r2SCAN gives Ga$_2$AlNAs$_2$ (Cm, no. 8) a volume of 18.2 Å^3/atom.

PET-MAD-S 1.6+D3(BJ) (machine-learned potential) predicts that LiBa$_2$CuSb$_2$ (P$\bar{6}$m2, no. 187) has a volume of 29.6 Å^3/atom.

PBEsol predicts that SrMg$_2$TeO$_6$ (R$\bar{3}$, no. 148) has a volume of 12.7 Å^3/atom.

r2SCAN predicts that Cd$_3$Sn$_3$Bi$_2$AsSb$_3$ (Cm, no. 8) has a volume of 34.9 Å^3/atom.

r2SCAN gives Ag$_5$Cu$_3$ (P4/mmm, no. 123) (-0.75% uniaxial strain along [110]) a volume of 15.1 Å^3/atom.

HSE06 gives In$_4$Al$_2$NAs$_5$ (Pm, no. 6) a volume of 24.0 Å^3/atom.

r2SCAN predicts that SrSbPO$_6$ (P312, no. 149) has a volume of 12.7 Å^3/atom.

PBEsol predicts that Zr$_2$Zn$_2$GaGe (P$\bar{6}$m2, no. 187) has a volume of 16.7 Å^3/atom.

PET-OMAD-S (machine-learned potential) predicts that delafossite AgAlO2 (R-3m) has a volume of 11.0 Å^3/atom. When AgAlO2 (P63/mmc) is measured, the volume is 11.09 Å³/atom (diffraction).

r2SCAN predicts that ordered AlP$_{0.8}$As$_{0.2}$ (I$\bar{4}$m2, no. 119) (-3.6% uniaxial strain along [100]) has a volume of 20.5 Å^3/atom.

HSE06+D3(BJ) predicts that H$_2$SO$_4$ (sulphuric acid) (C2/c, no. 15) has a volume of 11.0 Å^3/atom. When it is measured, the volume is 11.15 Å³/atom (diffraction).

MACE-MPA-0 (machine-learned potential) predicts that Ca$_3$AgGa$_2$ (P4/mmm, no. 123) has a volume of 25.1 Å^3/atom.